Task: estimate the DFT (PBEsol) result for Ba2CoVO6 (Pmm2, orthorhombic).
Answer: formation energy from the elements -2.34 eV per atom

Q: What does DFT (PBE) give for MnCuZnAl (P4mm, tetragonal) (at p = 8 GPa)?
A: The relative volume variation is -5.827 %.

Task: estimate the DFT (PBEsol) result for Mg3Sb2P4 (P-43m) (+3.6% biaxial strain in the (001) plane).
Answer: mean density of states in a window of roughly ±0.2 eV centred on EF 0.215 states/eV per atom and average in-plane stress (tensile positive) 2.244 GPa

Q: What does GLLB-SC give for a sheet of InGaTe2?
A: The calculated minimum direct band gap is 2.208 eV.

Task: estimate the DFT (PBE) result for PbBe3O4 (P-62c, hexagonal) (using the BaBe3O4 cell parameters).
Answer: average distance from each atom to its closest neighbor 1.747 Å and mean distance between the lead site and the 17 closest atoms 2.934 Å

Q: What does Stillinger-Weber (force field) give for CdZn4Se5 (I-4m2, tetragonal) (-3% axial strain in the [001] direction)?
A: The average volume per atom is 23.4 Å³ per atom.

Task: estimate the MACE-MPA-0 (machine-learned potential) result for NaCl-type CsI (+3% (001) biaxial strain) (remark: without LO-TO splitting).
Answer: highest optical phonon frequency at Γ 73 cm⁻¹
As measured, unstrained CsI (Pm-3m) has a highest zone-centre phonon of 63.71 cm⁻¹ (measured phonon dispersion).

Task: estimate the AM05 result for Co3Ni4Cu3 (P3m1, trigonal) (+2% (0001) biaxial strain).
Answer: mean density of states in a window of roughly ±0.2 eV centred on EF 0.988 states/eV per atom, spin polarization around the Fermi energy -57.68 % and max. atomic spin moment ms 1.757 μB